pyrochlore Y2Mn2O7, [001] axis strained uniaxially by -2.25% by PBEsol -> net magnetization 0.5 μ_B/atom; vs measured: unstrained Y2Mn2O7 (Fd-3m): saturation moment per atom 0.4818 μB (powder, 5 K, magnetization versus field)
Ga4SbAs3 [P-43m, cubic] by r²SCAN -> isotropic Poisson ratio (VRH) 0.234, Vickers hardness (empirical model) 6.533 GPa, speed of sound (longitudinal, polycrystalline) 4.823 km s⁻¹, vt (polycrystal) 2.841 km s⁻¹, Debye temperature from elastic constants 324.0 K